Simulation summary

Crystal, Symmetry, Case, Method, Remark, Computed widest gap near the Fermi level [eV], Computed gap between filled and empty levels [eV], lab value
F6TaTl, Fm-3m, -, HSE06, -, 6.248, 6.248, -
CaO2Zn, Pnma, "lutetium on the calcium site, 1/8 substitution", AM05, -, 2.030, 0.000, -
rhombohedral Al4C3, -, -, HSE06, -, 2.156, 2.156, "band gap = 2.3 eV (single crystal, optical absorption)"
Ca3Al3Si2SbO14, P321, "Se substituting for O (next to 1 Al and 1 Si), 1 in 42", r²SCAN, doubtful: the cell isn't fully relaxed, 3.774, 3.774, -